Simulation summary

MgFeO2 (R-3m), neutral O interstitial, 28-atom cell by GGA-PBE -> greatest distance moved by any host atom 0.465 Å
Pd (Fd-3m), (001) facet, 8.4 Å thick film by SevenNet-0 (machine-learned potential) -> γ_surf 1.51 J/m2; vs measured: Pd (fcc, Fm-3m): mean surface energy 2.1 J/m²
GaSe (P63/mmc), (10-10) facet, 6.5 Å thick film by revPBE+D3(BJ) (remark: doubtful: it includes the strain energy of another functional's geometry) -> γ_surf 0.68 J/m2
Hf2Zr2CN3 (R-3m), neutral Zr vacancy, 32-atom cell by r²SCAN -> average outward displacement of the defect's nearest neighbors 0.100 Å, greatest distance moved by any host atom 0.109 Å
YMoSe3 (P3m1) by PBE+rVV10L (remark: doubtful: it includes the strain energy of another functional's geometry) -> formation energy per atom -0.75 eV atom⁻¹
Hf2Au (I4/mmm) by GGA-PBEsol -> lattice constant a 3.206 Å, c lattice constant 11.52 Å, calculated density 15.54 g/cm3, mean NN distance 2.935 Å, minimum interatomic distance 2.935 Å; vs measured: a = 3.231, c = 11.606 Å (diffraction)
WC-type TaN, neutral vacant N site (VN), 36-atom supercell, N-rich conditions by GGA-PBE -> formation energy E_f 4.74 eV
ZrVAl6 (P4/mmm), neutral Al on the vanadium site (Al_V), supercell of 32 atoms by PBE+rVV10L -> DOS near EF (about ±0.4 eV) 0.503 states/eV per atom, DOS spin polarization near EF 15.84 %, total magnetic moment per cell 3.663 Bohr magnetons, largest atomic spin magnetic moment 1.222 Bohr magnetons
GeSi3O8 (C2), neutral F interstitial, 24-atom cell, from the pure elements by r²SCAN -> formation energy E_f 0.39 eV
PtTe (R-3m), (10-11) facet, 10.1 Å thick film by PET-MAD-S 1.6 (machine-learned potential) -> γ_surf 0.80 J/m2
monoclinic InGaO3 (C2/m), (100) facet, 19.0 Å thick film by GGA-PBEsol -> γ_surf 0.51 J/m2
Zr2Ti2C3N (R3m) by GGA-PBEsol -> formation energy per atom -1.15 eV atom⁻¹
Ni2Al5 (C2/m), (100) facet, 8.9 Å thick film by r²SCAN -> DOS near EF (about ±0.2 eV) 0.332 states/eV per atom
WMo (C2/m) by vdW-DF-cx -> DOS near EF (about ±0.2 eV) 0.531 states/eV per atom
FeCoMn2 (F-43m) by MACE-MPA-0 (machine-learned potential) -> V/N 11.1 Å³/atom
Ta2N (P-3m1), (10-10) facet, 8.1 Å thick film by r²SCAN -> DOS near EF (about ±0.2 eV) 0.595 states/eV per atom
BiSb3Se2Te4 (Pm), sheet, 1 layer by PBE+D3(BJ) (remark: doubtful) -> ionisation energy 5.04 eV
Si8C5Ge3 (P-4), As substituting for Ge (AsGe) (site 1 of 2), on 1 of 6 sublattice sites by GGA-PBEsol -> substitution energy -0.22 eV
chalcopyrite AgGaS2, (110) facet, 10.2 Å thick film by r2SCAN+D4 -> electron affinity 4.07 eV
TiSiO4 (Cmmm) by GGA-PBEsol -> hole eff. mass (directional harmonic avg.) 1.856 m_0
cinnabar CdTe by GGA-PBEsol -> V/N 30.3 Å³/atom; vs measured: CdTe (F-43m): volume 34.01 Å³/atom (diffraction)
Ge3Si3N8 (R3), neutral N vacancy (next to 2 Ge and 1 Si), 28-atom cell by GGA-PBE (remark: doubtful: the moment doesn't fit the electron count, so bands are partly filled on this k-mesh) -> total magnetic moment per cell 0.898 Bohr magnetons, largest atomic spin magnetic moment 0.065 Bohr magnetons
MgZnTe2 (R3m), (11-20) surface, 4.4 Å film by PBEsol+D3 (remark: doubtful: it includes the strain energy of another functional's geometry) -> γ_surf 0.47 J/m2
BaZnO2 (P3121), (10-10) facet, 17.0 Å thick film by GGA-PBEsol -> mean NN distance 2.083 Å, geometric slab thickness excluding atomic radii 16.18 Å, minimum interatomic distance 1.839 Å
WMoGe2Si2 (Amm2), (010) facet, 9.3 Å thick film by GGA-PBE -> mean NN distance 2.558 Å, geometric slab thickness excluding atomic radii 7.438 Å, minimum interatomic distance 2.532 Å
rock-salt SnSe, (110) facet, 10.6 Å thick film by GGA-PBEsol -> work function Φ 4.09 eV; vs measured: SnSe (Pnma): work function 3.9 eV
MoCo2B4 (Immm), (001) facet, 12.3 Å thick film by GGA-PBEsol -> DOS near EF (about ±0.2 eV) 0.412 states/eV per atom
TaAsO (P21/c), (010) facet, 8.4 Å thick film by r²SCAN -> γ_surf 0.95 J/m2
BaPbSO5 (Cm) by r²SCAN -> electron band mass 0.92 m_0
CoPdGe2 (Pmn21) by GGA-PBE -> calculated energy band gap 0.00 eV
Sb2As2P3I3, sheet by HSE06@PBE (remark: doubtful) -> ionisation energy 5.70 eV
TaSi3C4 (P3m1), neutral vacant Ta site (VTa), supercell of 32 atoms by LDA (remark: doubtful) -> DOS near EF (about ±0.4 eV) 0.162 states/eV per atom